Simulation summary

Task: estimate the LMBJ result for rhombohedral Al2GaN3 in R3.
Answer: computed smallest direct gap 4.557 eV
In experiments on Al2GaN3 (alloy, P63mc), the band gap is 4.87 eV (film, optical transmittance and reflectance).